Computed values

At the PBE+D3(BJ) level, WTaSe₂Te₂ (space group #156) shows a calculated band gap of 0.00 eV.

According to PBE, bcc Fe has a volume of 11.4 Å3/atom. When it is measured, the volume is 11.70 Å³/atom (8 K, diffraction).